First-principles data

With r2SCAN meta-GGA, we obtain for a nanosheet of Cl3Y an ionization energy of 8.77 eV.

Calculations on cubic perovskite Cl3CsSn with DFT-LDA yield a bulk modulus of 36 GPa.

With DFT (PBE), we obtain for BiMnO6Sc2 in No. 146 a density of states within about 0.2 eV of the Fermi level of 0.402 states/eV per atom, a spin polarisation near the Fermi level of 100 % and a largest spin moment on one atom of 3.358 μB.

With DFT-LDA, we obtain for B4Cr3 in No. 71 a density of states within about 0.2 eV of the Fermi level of 0.619 states/eV per atom.

With DFT (PBE), we obtain for Co4Fe3Pd5 in No. 47 a volume of 13.2 Å³/atom.

Calculations on ordered Cd0.5Zn0.5S0.5Se0.5 in No. 26 with DFT (PBEsol) (remark: doubtful) yield a mean electronic relative permittivity of 6.946 and a long-wavelength refractive index (mean over directions) of 2.635.

Calculations on BiNaO6Sn2 in No. 99 with DFT (PBEsol) yield a calculated band gap of 0.56 eV.

Calculations on GaP in No. 166 (biaxially strained by -1% in the (11-20) plane) with r²SCAN+D4 yield a lowest optical phonon at the zone centre (negative if imaginary) of 73.00 cm⁻¹, a mean electronic relative permittivity of 10.82 and a long-wavelength refractive index (mean over directions) of 3.290. In experiments on unstrained GaP (F-43m), the refractive index is 3.0137 (at 4000 nm, minimum deviation). In experiments on unstrained GaP (zincblende, F-43m), the electronic permittivity is 9.09 (300 K).